formula & space group & case & lab value & functional & remark & result \\
\hline
B2 MgAu & Pm-3m, No. 221 & - & volume 17.31 Å³/atom (diffraction) & GGA-PBE & - & cell volume per atom 18.0 Å^3/atom \\
MgSn3O4 & Amm2, No. 38 & - & - & PET-OMat-S (machine-learned potential) & - & wavenumber of the lowest-lying optical phonon at the Brillouin zone centre (negative if imaginary) 54.98 cm^-1 \\
NbW2Mo3C6 & P3m1, No. 156 & +4.5% [11-20] uniaxial strain, lateral dimensions fixed & - & revTPSS & - & density of states N(E) averaged over approximately EF ± 0.4 eV 0.301 states/eV per atom \\
CaCd2P2 & P-3m1, No. 164 & - & band gap 1.58 eV (powder, photoluminescence) & B3LYP & - & theoretical Eg^dir 2.195 eV \\
Sn3MoSe8 & Pmm2, No. 25 & - & - & HSE06 hybrid DFT & - & theoretical band gap 0.00 eV \\
SnSi7C8 & R3m, No. 160 & +2% strain applied along the [11-20] axis & - & TPSS & doubtful: the gap is so narrow that the bands may be crossed or inverted & theoretical Eg^dir 1.958 eV \\
SrPbO3 & Imma, No. 74 & - & SrPbO3 (Pnma): band gap 1.76 eV (optical) & PBE0@PBE & - & theoretical Eg^dir 1.554 eV \\
InGaN2 & P3m1, No. 156 & - & - & GGA-PBE & - & cell volume per atom 13.9 Å^3/atom \\
Be & P63/mmc, No. 194 & - & volume 8.11 Å³/atom (diffraction) & PET-MAD-S 1.6 (machine-learned potential) & - & cell volume per atom 8.0 Å^3/atom \\
Hf2ZrNbO8 & Pmm2, No. 25 & under biaxial strain of -1.2% in the (010) plane & - & DFT-LDA & - & a 3.484 Å; b 3.560 Å; cell length c 9.955 Å; ρ 8.999 g/cm3; mean nearest-neighbor separation 2.045 Å; shortest center-to-vertex distance in the Hf coordination polyhedron 2.044 Å \\
scheelite ZrGeO4 & - & under biaxial strain of +2.4% in the (110) plane, other dimensions fixed & - & PET-MAD-S 1.6 (machine-learned potential) & - & strain energy 17.45 meV/atom; mean in-plane stress (negative in compression) 10.48 GPa \\
BiGaS2Te & Imm2, No. 44 & - & - & SCAN & - & theoretical band gap 1.10 eV \\
In2GaSbAs2 & Imm2, No. 44 & - & - & revTPSS & - & E_f -0.15 eV/atom \\
Ni & - & -1.5% strain applied along the [110] axis & unstrained Ni (Fm-3m): volume 10.94 Å³/atom (293 K, diffraction) & GGA-PBEsol & - & cell volume per atom 10.3 Å^3/atom \\
SrZrNi4P4 & C2/m & at 9 GPa & - & GGA-PBE & - & density of states N(E) averaged over approximately EF ± 0.2 eV 0.311 states/eV per atom \\
AlGa2N3 & Cm, No. 8 & - & - & revPBE & doubtful: it includes the strain energy of another functional's geometry & configurational energy (Cc ordering taken as zero) 3.929 meV/atom \\
anatase TiO2 & I41/amd & +1% biaxial strain in the (110) plane & unstrained TiO2 (anatase, I41/amd): hole mass 0.8 m_e & RPBE & doubtful & hole effective mass mh* harmonically averaged over directions 1.556 mₑ \\
Pb3PSb & P2, No. 3 & P2 ordering & - & GGA-PBEsol & - & ρ 7.588 g/cm3; mean nearest-neighbor separation 2.933 Å; a 7.119 Å; b 6.778 Å; cell length c 10.83 Å; ∠(a, c) of the conventional cell 103.4 ° \\
IrNi3CuAl5 & P4mm, No. 99 & - & - & SevenNet-0 (machine-learned potential) & - & C44 32.61 GPa; VRH Poisson's ratio 0.417; longitudinal wave speed cL in a polycrystal 5.144 km/s; transverse elastic wave velocity in the polycrystal 1.938 km/s; Debye temperature from elastic constants 280.1 K \\
tetragonal perovskite BaTiO3 & - & +1.6% [001] uniaxial strain, lateral dimensions fixed & unstrained BaTiO3 (P4mm): electron mass 6.5 m_e & GGA-PBE & - & CBM effective mass 0.67 mₑ \\
Cs2AuInBr6 & Fm-3m, No. 225 & - & - & HSE06 hybrid DFT & - & theoretical band gap 0.00 eV \\
GeSi3O8 & Pmmm & at 15 GPa & - & GGA-PBEsol & - & hole effective mass mh* harmonically averaged over directions 1.181 mₑ \\
cubic diamond (C) & - & -1% strain applied along the [110] axis & unstrained C (diamond, Fd-3m): static permittivity 5.66 (single crystal, at 1 kHz) & GGA-PBEsol & - & low-frequency dielectric constant 5.9 \\
SnAl2HfO6 & P4/mmm, No. 123 & - & - & GGA-PBE & - & ρ 7.227 g/cm3; mean nearest-neighbor separation 1.993 Å; a 3.701 Å; cell length c 7.501 Å; mean Sn-site bond distance (CN = 12) 2.764 Å \\
ZnTiAg2 & Fm-3m, No. 225 & at the lattice parameters of ZnTiPt2 & - & r2SCAN meta-GGA & - & density of states N(E) averaged over approximately EF ± 0.2 eV 0.428 states/eV per atom; average band velocity magnitude at EF 4.616 10⁵ m/s \\
WMo3N4 & C2/m, No. 12 & under biaxial strain of -1.2% in the (100) plane & - & PET-MAD-S 1.6 (machine-learned potential) & - & cell volume per atom 9.8 Å^3/atom \\
delta-Ni5Ga3 & - & +1% strain applied along the [100] axis & - & revPBE & - & density of states N(E) averaged over approximately EF ± 0.2 eV 0.482 states/eV per atom \\
Mg2SnSe6S & - & 2D form & - & vdW-DF & doubtful & E_vac − E_CBM 4.59 eV \\
rhombohedral Sb & R-3m, No. 166 & 2 GPa & - & r2SCAN meta-GGA & doubtful & density of states N(E) averaged over approximately EF ± 0.2 eV 0.081 states/eV per atom \\
NaLi3S2 & Fd-3m, No. 227 & - & - & HSE06@PBE & - & theoretical Eg^dir 4.404 eV \\
WMoSSe3 & P3m1, No. 156 & under biaxial strain of +3% in the (0001) plane & - & HSE06@PBE & - & theoretical band gap 0.73 eV \\
MoReSe4 & P-6m2, No. 187 & 6 GPa & - & rev-vdW-DF2 & - & a 3.215 Å; cell length c 12.33 Å; ρ 8.999 g/cm3; mean nearest-neighbor separation 2.520 Å; shortest center-to-vertex distance in the Se coordination polyhedron 2.515 Å; largest Se–ligand distance in the first coordination shell 2.524 Å \\